Calculated properties

rhombohedral Li3CaFeN3 [#148] by hybrid DFT (HSE06) → calculated gap of one spin 3.17 eV
tetragonal SrLaZn2 [#123] by DFT (r2SCAN) → energy of formation -0.24 eV/atom
tetragonal NiPt [#139] by DFT (r2SCAN) → mean Bader basin volume (Ni) 10.2 Å³, mean Bader basin volume (Pt) 16.0 Å³
BaTa4O11 [R32] by DFT (r2SCAN) → bulk modulus 189 GPa
Ca2AgSb [P4/mmm] by r2SCAN+rVV10 → plasma frequency 2.92 eV, rms Fermi velocity 5.72 ×10⁵ m/s, resistivity times mean free path 35.8 ×10⁻¹⁶ Ω m², lowest plasma frequency 2.63 eV, highest plasma frequency 3.43 eV, resistivity times mean free path along best axis 26.6 ×10⁻¹⁶ Ω m²
szaibelyite (Mg2[B2O4(OH)](OH)) by DFT (r2SCAN) → electrons per atom (filled shells, H 1s) 0.3, band centre from the valence band top (filled shells, H 1s) -5.65 eV, electrons per atom (filled shells, B 2p) 1.1, band centre from the valence band top (filled shells, B 2p) -4.45 eV, electrons per atom (filled shells, O 2p) 5.1, band centre from the valence band top (filled shells, O 2p) -2.54 eV
cubic Mn [#229] by DFT (r2SCAN) → electrons per atom (filled shells, Mn 3d) 5.6, band centre from the Fermi level (filled shells, Mn 3d) -3.58 eV
erythrosiderite (K2FeCl5·H2O) by r2SCAN+U → volume 21.4 Å³/atom; vs lab value: volume 20.62 Å³/atom (15 K, diffraction)
monoclinic BaZnCrF7 [#14] by r2SCAN+U shifted to the HSE06 gap → refractive index at 589 nm (at 32° from a) 1.56, refractive index at 589 nm (along b) 1.57, refractive index at 589 nm (at 35° from c) 1.57
tetragonal CaNiGeH [#129] by DFT (r2SCAN) → resistivity times mean free path along worst axis 168 ×10⁻¹⁶ Ω m²
rhombohedral B3N3Cl6 [#146] by r2SCAN+rVV10 → volume 18.2 Å³/atom
orthorhombic NiPtCu3 [#62] by DFT (r2SCAN) → nearest neighbours (Ni–Cu) 2.49 Å, nearest neighbours (Pt–Cu) 2.55 Å
HfPd5Ge [P4/mmm] by DFT (r2SCAN) → electrons per atom (filled shells, Ge 4p) 2.9, band centre from the Fermi level (filled shells, Ge 4p) -4.39 eV
CaCo6Sb4 [P-6m2] by DFT (r2SCAN) → states at the Fermi level per eV per atom of its element (Ca 3d) 0.11, states at the Fermi level per eV per atom of its element (Co 3d) 0.48, states at the Fermi level per eV per atom of its element (Sb 5s) 0.024, states at the Fermi level per eV per atom of its element (Sb 5p) 0.18
cubic Nb6RuAl [#200] by DFT (r2SCAN) → mean Bader charge (Nb) 0.33 e, mean Bader charge (Ru) -1.73 e, mean Bader charge (Al) -0.25 e
tetragonal ScRu2Sn [#123] by DFT (r2SCAN) → absorption of a small sphere in water (400 to 700 nm) 10 μm²/μm³, absorption of a small sphere in water (700 to 1350 nm) 7.4 μm²/μm³